Q: What does r2SCAN give for AuCuAgSn in Ama2?
A: The ΔE_f is 0.02 eV atom⁻¹.

Task: estimate the HSE06 result for barium magnesium fluoride in Cmcm (under uniaxial strain of +1% in the [010] direction).
Answer: atomic volume 14.6 Å³ per atom
As measured, unstrained BaMgF4 (Cmc21) has a volume of 14.43 Å³/atom (10 K, diffraction).